Compound & Space group & Case & Method & Cell volume per atom [Å³/atom] & experiment \\
\hline
LuPdIn & P-62m & -1% biaxial strain in the (0001) plane & PET-MAD-S 1.6 (machine-learned potential) & 20.6 & - \\
rock-salt TiN & Fm-3m & -0.5% uniaxial strain along [110] & GFN1-xTB (tight binding) & 9.1 & unstrained TiN (Fm-3m): volume = 9.49 Å³/atom (diffraction) \\
cuprite (cuprous oxide) & - & - & MACE-MPA-0+D3(BJ) (machine-learned potential) & 12.8 & volume = 12.96 Å³/atom (diffraction) \\
Nb$_{3}$W$_{2}$Mo$_{2}$ & Fmm2 & +2.25% biaxial strain in the (001) plane & PBEsol & 16.6 & - \\
AgCu2In & P3m1 & - & PBEsol & 15.7 & - \\
Ti$_{3}$NO$_{3}$ & R-3m & - & PBEsol & 10.7 & - \\
TiNb$_{4}$C$_{2}$N$_{3}$ & R3m & - & PBEsol & 10.5 & - \\
proustite silver thioarsenite & - & -1.2% biaxial strain in the (0001) plane & PET-OMAD-S (machine-learned potential) & 20.4 & unstrained Ag3AsS3 (R3c): volume = 21.03 Å³/atom (300 K, diffraction) \\
AuPdSn2 & P-31m & - & PBE & 22.5 & - \\
CaZrNi$_{4}$Ge$_{4}$ & C2/m & -1% biaxial strain in the (100) plane & PBEsol & 15.1 & - \\
Ni$_{2}$CoSn & Fm-3m & - & PET-OMat-S (machine-learned potential) & 13.1 & - \\
Rb$_{3}$CrF$_{6}$ & I4/mmm & - & LDA+U & 17.6 & - \\